Calculated properties

r2SCAN predicts that copper mercury fluoride (CuHgF5) in C2/m has a shear elastic modulus of 21 GPa and a tensile modulus of 53 GPa.
r2SCAN+rVV10 gives mercury indium telluride (HgIn4Te3) in P-3m1 a ΔEf of -0.22 eV per atom.
r2SCAN predicts that the (11-2) face of Ca2GaSbO6 in P21/c has a surface energy σ of 1.58 J m⁻².
HSE06+D3 predicts that Cu3TaTe2S2 in Cmm2 has a ΔEf of -0.46 eV per atom.
RPBE gives the (0001) surface of mitrofanovite Pt3Te4 in R-3m a ΔE_ads(CO) at the RPBE level of -0.01 eV, a ΔE_ads(COOH) at the RPBE level of 0.63 eV and an E_ads(CO) − E_ads(COOH) (RPBE) of -0.64 eV.
r2SCAN predicts that Gd16Bi15SbO48 in R3 has a bulk modulus of 71 GPa.
r2SCAN predicts that the (110) surface of B2 HfCo in Pm-3m has an Ead (intact H2O, r2SCAN) of -0.95 eV.
DD-RSH-CAM gives Ca2PN3 in Cmce a theoretical DD-RSH-CAM direct–fundamental gap difference Eg,dir − Eg of 0.04 eV.
r2SCAN predicts that γ2-CoZn13 has a cell volume per atom of 13.8 Å³/atom. When it is measured, the volume is 14.32 Å³/atom (diffraction).
r2SCAN gives the (10-10) surface of MoRu3 in P63/mmc an electron work function of 4.73 eV.
RPBE gives the (112) face of intermetallic Ho2Hg3Pb3 in Pmmm a RPBE ΔE_ads(*H) of 0.13 eV.
r2SCAN+rVV10 gives the (102) face of Cu2BeGeTe4 in I-4 an ionisation energy I at the semilocal level of 5.16 eV and a semi-local DFT electron affinity (EA) of 4.83 eV.